Simulation summary

Crystal  Symmetry  Case  Theory  Remark  Calculated band gap [eV]  measured
Eu  P63/mmc  (10-11) surface, 11.6 Å film  HSE06 hybrid DFT  -  0.00  bulk Eu (phase not stated): band gap 0 eV (metallic, no gap)
Cs2VCl4Br2  I4/mmm  (100) surface, 11.0 Å film  HSE12s  -  2.19  -
yttrium scandium sulfide (YSc5S6)  C2/m  (010) surface, 11.0 Å film  DFT (PBEsol)  -  0.00  -
Ti-In compound Ti3In  Pm-3m  (111) surface, 9.5 Å film  HSE06 hybrid DFT  -  0.00  -
Fe-Pt-Ni compound Fe4Pt4Ni  I4/mmm  (110) surface, 11.4 Å film  HSE06 hybrid DFT  -  0.00  -
ScTa2Ga4  -  (101) film, about 13 Å thick (on the ordered crystal's own axes)  DFT (PBEsol)  -  0.00  -
Cs4Pd2Te3Se  Pm  -  r2SCAN meta-GGA  -  1.22  -
Sr-Ag-In compound Sr3AgIn  -  (001) slab, about 11 Å thick ({110} on the underlying tetragonal axes), with Tl for the outermost In  r2SCAN meta-GGA  -  0.00  -
nickel fluoride (NiF3)  R-3  -  HSE06 hybrid DFT  doubtful: the result may owe much to the strain of another method's geometry  1.03  -
Y-Ni-Zn compound YNi2Zn4  I4/mmm  -  HSE06 hybrid DFT  -  0.00  -
Mg-Tm compound MgTm  Pm-3m  (110) surface, 5.4 Å film  r2SCAN meta-GGA  -  0.00  -
monoclinic CsSnCl3  P21/c  (001) surface, 23.0 Å film  HSE06 hybrid DFT  -  3.43  CsSnCl3 (P21/c): optical gap 3.33 eV (at room temperature, by UV-visible absorption spectroscopy, on a powder)
cobalt nickel germanide (CoNiGe)  -  (10-10) slab, about 11 Å thick (on the ordered crystal's own axes), with Ir for the outermost Co  BEEF-vdW  doubtful  0.00  -
TlCuZrSe3  Cmcm  (110) surface, 3.7 Å film  HSE06 hybrid DFT  -  0.92  -
orthorhombic-I ZrO2  Pbca  -  HSE06 hybrid DFT  -  5.41  ZrO2 (P21/c): band gap 5.5 eV
Ca3SeC3  P-6m2  (11-20) surface, 6.1 Å film  sX-LDA  -  0.32  -
Sc-Pd-Ag compound Sc2PdAg  P4/mmm  (110) surface, 11.7 Å film  HSE06 hybrid DFT  -  0.00  -
NbVAs2Te2  C2/c  -  HSE06 hybrid DFT  -  0.00  -
KMnCl3  P21/m  -  HSE06 hybrid DFT  not the ground state  4.96  -
NiAuIn4  P4/mmm  (101) surface, 7.3 Å film  PBEsol+DMFT  -  0.00  -
lanthanum nickel ruthenium germanide (LaNiRuGe2)  I-4m2  (100) surface, 8.1 Å film  HSE06 hybrid DFT  -  0.00  -
Ta-Nb-Ru compound TaNb2Ru5  Pbam  -  HSE06 hybrid DFT  -  0.00  -
In3GaN2As2  Cm  (010) surface, 5.7 Å film  DFT (PBEsol)  -  0.63  -
VCl3  P-31m  sheet, 1 layer  r2SCAN meta-GGA  -  0.53  VCl3 (R-3): band gap 2.08 eV (film, 1 layer, 4.3 K, scanning tunnelling spectroscopy)